compound & symmetry & system & method & remark & atomic volume [Å^3/atom] & lab value \\
\hline
Cr2FeCo3Ga2C2 & Fmmm & - & PBEsol & - & 11 & - \\
Al4CO4 & Cmc21 & +0.75% uniaxial strain along [001] & PBEsol & - & 13 & unstrained Al4CO4 (Cmc21): volume 12.46 Å³/atom (diffraction) \\
AlIn3P3Sb & Pm & - & PET-OMat-S (machine-learned potential) & - & 27 & - \\
CaYPd6Au4 & Immm & - & HSE06 & - & 19 & - \\
SrBa$_5$S$_2$Se$_4$ & C2/m, #12 & - & SevenNet-l3i5 (machine-learned potential) & - & 35 & - \\
HgMnMg$_2$Te$_4$ & P3m1, #156 & - & r²SCAN+rVV10 & not the ground state & 33 & - \\
AgNaH$_3$ & I4/mmm, #139 & - & PET-OMat-S (machine-learned potential) & - & 11 & - \\
CaCdOSe & P63mc & - & PBEsol+D3 & - & 20 & - \\
TaBiO$_4$ & Cm, #8 & - & r²SCAN+D3(BJ) & - & 15 & TaBiO4 (Pnna): volume 13.72 Å³/atom (diffraction) \\
TiSiO$_4$ & P2/c, #13 & - & r2SCAN & - & 9 & - \\
MoScN$_3$ & Ama2, #40 & (100) biaxial strain, ε = +4.5% & MACE-MPA-0 (machine-learned potential) & - & 14 & - \\
Pd$_2$InTlF$_6$ & Fm$\bar{3}$m, #225 & - & HSE06 & - & 16 & - \\